{"formula": "Ge2SSe3", "case": "neutral Se vacancy (site 3 of 3) in a sheet, 36-atom cell, from the pure elements", "xc": "PBE+D3", "remark": "doubtful: it includes the strain energy of another functional's geometry", "energy of formation [eV]": -0.1}
{"formula": "IrRu", "sg": "#164", "xc": "DFT (PBEsol)", "cell length a [Å]": 2.710, "lattice constant c [Å]": 8.617, "crystal density [g/cm^3]": 17.77, "mean NN distance [Å]": 2.628, "minimum atomic pair distance r_min [Å]": 2.598}
{"formula": "Cu2As", "sg": "P4/nmm", "case": "(001) surface, 17.8 Å film", "xc": "LDA (VWN)", "remark": "doubtful: it includes the strain energy of another functional's geometry", "surface energy γ [J/m2]": 1.0}
{"formula": "α-cristobalite GeO2", "sg": "#92", "measured": "GeO2 (phase not stated): formation enthalpy -128.6 kcal/mol, or -1.859 eV/atom (298 K)", "xc": "DFT (PBEsol)", "heat of formation [eV per atom]": -1.7}
{"formula": "Co4Ni2PtCu5", "sg": "Pmm2", "xc": "PET-OMat-S (machine-learned potential)", "heat of formation [eV per atom]": 0.1}
{"formula": "ordered PbS0.5Se0.5", "sg": "#166", "case": "neutral S on the Se site, +1.5% equibiaxial strain in (0001) ∥ cubic {111}, supercell size: 28 atoms", "xc": "DFT (PBEsol)", "mean outward displacement of first-shell atoms from the defect site [Å]": -0.056, "largest displacement of a host atom [Å]": 0.057}
{"formula": "ordered Al0.25Ga0.75P", "sg": "#215", "xc": "PBEsol+D3", "remark": "doubtful: it includes the strain energy of another functional's geometry", "mixing energy relative to AlP and GaP in the F-43m structure [meV per atom]": 3.267}
{"formula": "GaCuI4", "sg": "#12", "xc": "MS2", "computed energy band gap [eV]": 0.0}
{"formula": "Ta4BC", "sg": "I422", "xc": "r2SCAN meta-GGA", "remark": "doubtful", "mixing energy relative to Ta2B and Ta2C in the I4/mcm structure [meV per atom]": -1.534}
{"formula": "ZrSiC2", "sg": "#160", "xc": "PBE+rVV10L", "CBM effective mass [m0]": 0.49}
{"formula": "2H-WS2", "case": "2D slab, 5 layers thick", "measured": "WS2 (R3m): electron affinity 3.62 eV (film, 1 layer, inverse photoemission with UPS)", "xc": "r2SCAN meta-GGA", "E_vac − E_CBM [eV]": 4.1}
{"formula": "SnPb2S2Se", "sg": "#156", "case": "neutral Pb vacancy (next to 6 S), +1% biaxial strain in the (0001) plane, 24-atom supercell", "xc": "DFT (PBE)", "mean outward displacement of first-shell atoms from the defect site [Å]": 0.247, "largest displacement of a host atom [Å]": 0.379}
{"formula": "InGaN2", "sg": "P-4m2", "case": "neutral Ga vacancy, 32-atom cell", "xc": "DFT (PBEsol)", "net magnetic moment of the simulation cell (spin only) [μ_B]": 2.987, "largest on-site spin moment [μ_B]": 0.422}
{"formula": "TiPdSi2", "sg": "P21/m", "case": "(010) surface, 5.3 Å film", "xc": "DFT (PBEsol)", "surface energy γ [J/m2]": 1.6}
{"formula": "h-ScN", "sg": "P63/mmc", "case": "Pb substituting for Sc, 1 in 16", "xc": "DFT-LDA", "computed E_gap (HOMO-LUMO) [eV]": 0.000}
{"formula": "Bi3SbSe3Te3", "sg": "#8", "case": "2D slab, 2 layers thick", "xc": "r2SCAN+D3(BJ)", "hole effective mass m_h* harmonically averaged over directions [m0]": 0.398}
{"formula": "ordered Cd0.75Zn0.25Se", "sg": "#25", "xc": "revTPSS", "remark": "doubtful: it includes the strain energy of another functional's geometry", "heat of formation [eV per atom]": -0.6}
{"formula": "TaNbRu2", "sg": "P4/mmm", "case": "(110) surface, 4.3 Å film", "xc": "r2SCAN meta-GGA", "workfunction [eV]": 4.4}
{"formula": "IrRe3(100) surface", "sg": "#139", "case": "7.7-Å-thick slab", "xc": "r2SCAN+rVV10", "remark": "doubtful: it includes the strain energy of another functional's geometry", "surface energy γ [J/m2]": 4.2}
{"formula": "TiNbRu2", "sg": "Fm-3m", "case": "neutral Ru-on-Ti antisite, 32-atom cell, from the pure elements", "xc": "PW91", "remark": "doubtful: it includes the strain energy of another functional's geometry", "energy of formation [eV]": 1.4}
{"formula": "ordered AlP0.2As0.8(11-20) surface", "sg": "#160", "case": "8.0-Å-thick slab", "xc": "DFT (PBE)", "mean NN distance [Å]": 2.426, "z_max − z_min of the slab's atomic positions [Å]": 6.604, "minimum atomic pair distance r_min [Å]": 2.336}
{"formula": "NiCoGe2Si2(11-20) surface", "sg": "#166", "case": "7.7-Å-thick slab", "xc": "DFT (PBEsol)", "mean NN distance [Å]": 2.334, "z_max − z_min of the slab's atomic positions [Å]": 6.038, "minimum atomic pair distance r_min [Å]": 2.267}
{"formula": "ordered Mg0.8Zn0.2O", "sg": "#166", "case": "neutral Mg vacancy (site 1 of 2), supercell size: 40 atoms", "xc": "DFT-LDA", "remark": "doubtful: the moment doesn't fit the electron count, so bands are partly filled on this k-mesh", "net magnetic moment of the simulation cell (spin only) [μ_B]": 1.865, "largest on-site spin moment [μ_B]": 0.258}
{"formula": "ZnSiN2", "sg": "#156", "case": "neutral Zn on the Si site, supercell size: 36 atoms", "xc": "revPBE+D3", "computed width of the largest electronic gap close to E_F [eV]": 1.062, "computed E_gap (HOMO-LUMO) [eV]": 0.000}